First-principles data

We ran HSE06@PBE on a 2D sheet of Ta$_{2}$Se$_{5}$ (Pmmn, no. 59) (1-layer-thick film) and found that its calculated band gap is 1.58 eV. When D022 titanium trialuminide (100) (5.7 Å slab) is calculated with RPBE (remark: doubtful: it includes the strain energy of another functional's geometry), the surface energy per unit area is 1.67 J/m². When Ti$_{3}$S$_{4}$ (0001) (P6$_{3}$/m, no. 176) (6.7 Å slab) is calculated with PBE (remark: doubtful: it includes the strain energy of another functional's geometry), the surface energy per unit area is 0.93 J/m². When La$_{2}$Si$_{3}$N$_{4}$O$_{3}$ (100) (P$\bar{4}$2$_{1}$m, no. 113) (11.7 Å slab) is calculated with PBEsol, the mean NN distance is 1.775 angstrom, the film thickness (nucleus to nucleus) is 10.30 angstrom and the shortest nearest-neighbor distance is 1.582 angstrom. When molybdenum mononitride (MoN) (I4/mmm, no. 139) is calculated with PET-MAD-S 1.6 (machine-learned potential), the heat of formation is -0.26 eV per atom. In experiments on MoN (phase not stated), the formation enthalpy is -70 kJ/mol, or -0.363 eV/atom. When a thin (10$\bar{1}$0)-oriented layer of zinc telluride (ZnTe) (with a thickness of about 11 Å) is calculated with PBE, the ionization energy is 5.11 eV. We ran PBE on Si substituting for As (site 3 of 3) in a sheet of Ge2AsP (16.7% Si) (remark: doubtful) and found that its ionization energy is 5.36 eV. We ran PBE on Vac$_{\mathrm{Co}}^{×}$ (site 2 of 2) in TaCo$_{2}$ (R$\bar{3}$m, no. 166) (biaxially strained by +1% in the (111) plane, cell of 24 atoms) and found that its N(E) within ~0.4 eV of E$_{F}$ is 1.427 states/eV per atom, its near-E$_{F}$ spin polarization is -0.42 % and its maximum atom-resolved spin moment is 0.016 μ_B. We ran PET-OMat-S+D3(BJ) (machine-learned potential) on silicon diselenide (SiSe$_{2}$) (Ibam, no. 72) and found that its average volume per atom is 27.1 Å3/atom. In the lab, it shows a volume of 28.25 Å³/atom (diffraction). We ran PET-OMAD-S (machine-learned potential) on BaLu$_{2}$Zr (11$\bar{2}$0) (P$\bar{6}$m2, no. 187) (5.2 Å slab) and found that its surface energy per unit area is 0.77 J/m². We ran r2SCAN+rVV10 on Te$_{\mathrm{I}}$ in MoPI (P6$_{3}$mc, no. 186) (sublattice concentration 1/8) and found that its N(E) within ~0.4 eV of E$_{F}$ is 0.281 states/eV per atom. We ran LDA on Sn$_{\mathrm{P}}$ (site 1 of 2) in ordered AlP$_{0.4}$As$_{0.4}$Sb$_{0.2}$ (Imm2, no. 44) (sublattice concentration 1/6) (remark: doubtful) and found that its total spin magnetic moment of the cell is 0.315 μ_B and its maximum atom-resolved spin moment is 0.027 μ_B.